DFT results

When a freestanding sheet of PtZrTiS6 (+3% in-plane biaxial strain) is calculated with r2SCAN meta-GGA, the average nearest-neighbour interatomic distance is 2.446 Å, the thickness excluding van der Waals radii is 2.737 Å, the shortest bond length from S to its first coordination sphere is 2.424 Å and the d_max from S to its first coordination shell is 2.587 Å.
Measurements on unstrained CdTe (zinc blende, F-43m) find a band gap of 1.5 eV. We ran B3LYP on cubic cadmium telluride (+0.5% uniaxial deformation along [111]) and found that its computed energy band gap is 1.88 eV.
When TaSi4C5 (P3m1) is calculated with DFT (PBEsol), the density of states within about 0.2 eV of the Fermi energy is 0.267 states/eV per atom.
We ran HSE06@PBE on a freestanding sheet of arsenic triselenide (uniaxial ε = +0.8% along the shortest lattice translation) and found that its computed energy band gap is 2.20 eV.
We ran PBE+D3(BJ) on AuAlCl4 (C2/m) and found that its computed energy band gap is 1.49 eV.
We ran DFT (PBE) on Ti2W3 (Fmmm) and found that its density of states within about 0.2 eV of the Fermi energy is 1.151 states/eV per atom.
When PrZrFeGe4 (Cmcm) is calculated with DFT (PBE), the cell volume per atom is 19.4 Å³/atom.
We ran LAK on KEuHfWO6 (F-43m) (remark: doubtful) and found that its density of states within about 0.2 eV of the Fermi energy is 0.249 states/eV per atom and its spin polarisation near the Fermi level is 8.73 %.
We ran DFT (PBE) on TiTaN2 (R-3m) and found that its density of states within about 0.2 eV of the Fermi energy is 0.434 states/eV per atom, its mean Fermi velocity ⟨v_F⟩ is 7.901 10⁵ m/s, its Hill shear modulus is 162.2 GPa, its Hill Young's modulus E_H is 411.8 GPa, its C11 is 500.0 GPa and its C12 is 164.0 GPa.
We ran WC on cubic double perovskite ScPb2TaO6 and found that its computed energy band gap is 2.52 eV.
We ran DFT (PBE) on TiCSi2O8 (C2) and found that its E_f is -2.28 eV/atom.
We ran DFT (PBEsol) on Mn2SnTiO6 (R3) and found that its E_f is -2.01 eV/atom.
When Pb2NbZrO6 (P4/mmm) is calculated with SevenNet-l3i5 (machine-learned potential) (remark: without LO-TO splitting), the maximum zone-center phonon frequency (no LO-TO splitting) is 619 1/cm.
When Zr2TiN3 (Immm) is calculated with r2SCAN meta-GGA, the computed energy band gap is 0.00 eV.
When BaMnPbBi (Imm2) (+2.4% uniaxial deformation along [001]) is calculated with DFT (PBE), the density of states within about 0.2 eV of the Fermi energy is 0.602 states/eV per atom, the spin polarisation near the Fermi level is -1.44 %, the maximum site-projected spin moment is 3.839 μB, the E_strained − E_unstrained is 0.897 meV per atom and the tension-positive uniaxial stress is 0.417 GPa.
We ran r2SCAN meta-GGA on Co2RhNiP2 (P-62m) (+2% uniaxial deformation along [0001]) and found that its magnetization M is 0.27 Bohr magnetons per atom.
When Ga4NPAs2 (Amm2) (Imm2 ordering, 50% unlike pairs) is calculated with PW91 (remark: doubtful: it includes the strain energy of another functional's geometry), the energy relative to the Amm2 ordering is 0.032 meV per atom.
We ran r2SCAN meta-GGA on FeSbTe4 (P2/m) (+5.4% [010]/[001] shear strain) and found that its density of states within about 0.2 eV of the Fermi energy is 0.494 states/eV per atom.
When Ge2Si3C3Sn2 (R3m) ((0001)-plane biaxial strain: -2%) is calculated with DFT (PBEsol), the E_strained − E_unstrained is 9.752 meV per atom and the mean in-plane stress (negative in compression) is -4.730 GPa.
We ran DFT (PBEsol) on Cd4SSe2Te (Pm) and found that its E_f is -0.52 eV/atom.
When YCoO3 (Pnma) is measured, a = 5.419, b = 7.366, c = 5.139 Å (300 K, neutron powder diffraction, on the paper's own axes). We ran DFT (PBE) on orthorhombic yttrium cobaltite and found that its cell length a is 5.495 Å, its lattice constant b is 7.399 Å, its c-axis length is 5.152 Å, its density is 6.209 g/cm3 and its average nearest-neighbour interatomic distance is 2.004 Å.
When Cd3Mg3S5Te (P3m1) (+4.5% [0001]/[1-100] shear strain) is calculated with PBE0@PBE, the computed direct band gap is 1.666 eV.
In the lab, Ba2BiTaO6 (R-3) shows a band gap of 3.2 eV (film, 40 nm, optical absorption). When Ba2BiTaO6 (Pmm2) ((100)-plane biaxial strain: +4.5%) is calculated with TPSS, the computed energy band gap is 2.15 eV.
We ran GFN1-xTB (tight binding) on ordered Si0.5Ge0.5 (P3m1) (at 3 gigapascals) and found that its lowest optical phonon frequency at Γ (imaginary shown as negative) is 51.94 1/cm.
We ran DFT (PBE) on Tb3Mn4Ge2Si2 (Immm) and found that its cell length a is 3.870 Å, its lattice constant b is 4.069 Å and its c-axis length is 25.73 Å.
As measured, Bi2Te3 (R-3m) has a highest zone-centre phonon of 137.6 cm⁻¹ (4 K, Raman scattering). We ran PBE+D3 on bismuth telluride (R-3m) (remark: without LO-TO splitting) and found that its maximum zone-center phonon frequency (no LO-TO splitting) is 140 1/cm.
We ran DFT (PBEsol) on zinc-blende ZnS (F-43m) (+1% biaxial strain in the (001) plane) and found that its E_strained − E_unstrained is 0.979 meV per atom and its mean in-plane stress (negative in compression) is 0.906 GPa.
When hexagonal-diamond germanium (+1% uniaxial deformation along [11-20]) is calculated with PET-MAD-S 1.6 (machine-learned potential), the lowest optical phonon frequency at Γ (imaginary shown as negative) is 60.11 1/cm.
We ran PET-MAD-S 1.6 (machine-learned potential) on MoSiC2 (P3m1) and found that its K_0 is 214 GPa.
When MgZnO2 (P3m1) (-1.6% uniaxial strain along [0001]) is calculated with DFT (PBE) (remark: without LO-TO splitting), the maximum zone-center phonon frequency (no LO-TO splitting) is 517 1/cm.
We ran DFT (PBE) on Nb2CSi (R-3m) (at 15 GPa) and found that its density of states within about 0.2 eV of the Fermi energy is 0.639 states/eV per atom and its mean Fermi velocity ⟨v_F⟩ is 4.734 10⁵ m/s.
We ran r2SCAN+D3(BJ) on SrPbF4 (P4/nmm) (in the unit cell of BaPbF4) (remark: doubtful) and found that its direction-averaged hole mass m_h (harmonic mean) is 5.499 mₑ.